First-principles data

formula & symmetry & system & lab value & theory & remark & highest optical phonon frequency at Γ [cm⁻¹] \\
\hline
ZrSSe & P3m1, no. 156 & - & - & MACE-MPA-0+D3(BJ) (machine-learned potential) & without LO-TO splitting & 302 \\
ordered W$_{0.5}$Mo$_{0.5}$O$_3$ & Amm2, no. 38 & - & - & PBEsol & without LO-TO splitting & 968 \\
antifluorite Li2Te & Fm-3m & - & - & PBEsol & without LO-TO splitting & 305 \\
wurtzite AlN & P63mc & -1.6% biaxial strain in the (0001) plane & AlN (F-43m): highest zone-centre phonon 646 cm⁻¹ (film, infrared spectroscopic ellipsometry) & MEAM (force field) & without LO-TO splitting & 835 \\
PbTi2SnO6 & Fm-3m & - & - & MACE-MPA-0 (machine-learned potential) & without LO-TO splitting & 770 \\
BiSbSe$_3$ & C2, no. 5 & - & - & PET-OMAD-S (machine-learned potential) & without LO-TO splitting & 185 \\
CdS & P6$_3$mc, no. 186 & on the lattice of CdSe & CdS (F-43m): highest zone-centre phonon 246 cm⁻¹ (film, 4.1 nm, 100 K, in situ resonant Raman) & Stillinger-Weber (force field) & without LO-TO splitting & 349 \\
2H-AgGaO$_2$ & - & -3.6% biaxial strain in the (0001) plane, other dimensions held & unstrained AgGaO2 (3-layer polytype, R-3m): highest zone-centre phonon 674 cm⁻¹ (powder, Raman) & PET-MAD-S 1.6+D3(BJ) (machine-learned potential) & without LO-TO splitting & 735 \\
VH2 & Fm-3m & on the lattice of TiH2 & - & r2SCAN & doubtful; without LO-TO splitting & 1244 \\
ZrWGe$_4$ & P2, no. 3 & - & - & PET-MAD-S 1.6 (machine-learned potential) & without LO-TO splitting & 262 \\
SrAl$_2$Si$_2$ & P$\bar{3}$m1, no. 164 & +1% uniaxial strain along [0001] & - & CHGNet 0.3.0 (machine-learned potential) & without LO-TO splitting & 200 \\
WO3 & P-421m & - & - & PBE & without LO-TO splitting & 1015 \\
Sc$_5$InN$_6$ & P2/m, no. 10 & -1% uniaxial strain along [010] & - & PBE & without LO-TO splitting & 627 \\
ordered BeZnS$_{1.75}$Se$_{0.25}$ & P3m1, no. 156 & - & - & PET-OMat-S (machine-learned potential) & without LO-TO splitting & 600 \\
TaSiC2 & R3m & - & - & PBEsol & without LO-TO splitting & 721 \\
NaCrSe$_2$ & R$\bar{3}$m, no. 166 & - & - & PET-OMat-S (machine-learned potential) & without LO-TO splitting & 255 \\
ordered CuIn$_{0.5}$Al$_{0.5}$O$_2$ & P$\bar{3}$m1, no. 164 & - & - & LDA & without LO-TO splitting & 771 \\
NiAs-type ScTe & P63/mmc & +1% biaxial strain in the (0001) plane & - & PBEsol & without LO-TO splitting & 225 \\
Ga$_3$P$_2$As & P3m1, no. 156 & on the lattice of Al3P2As & - & LDA & without LO-TO splitting & 364 \\
cubic K$_3$Sb & - & at 1.5 GPa & - & MACE-MPA-0 (machine-learned potential) & without LO-TO splitting & 142 \\
orthorhombic tridymite (SiO$_2$) & C222$_1$, no. 20 & +1.6% uniaxial strain along [100] & unstrained SiO2 (P42/mnm): highest zone-centre phonon 966.2 cm⁻¹ (Raman) & AM05 & without LO-TO splitting & 1210 \\
Nb$_3$Zr$_2$N$_5$ & R$\bar{3}$m, no. 166 & - & - & MACE-MPA-0 (machine-learned potential) & without LO-TO splitting & 470 \\
BiSbSeTe2 & R3m & at 1.5 GPa & - & PET-MAD-S 1.6+D3(BJ) (machine-learned potential) & without LO-TO splitting & 178 \\
Pd$_2$BiAs & P$\bar{6}$m2, no. 187 & - & - & PBE & without LO-TO splitting & 174 \\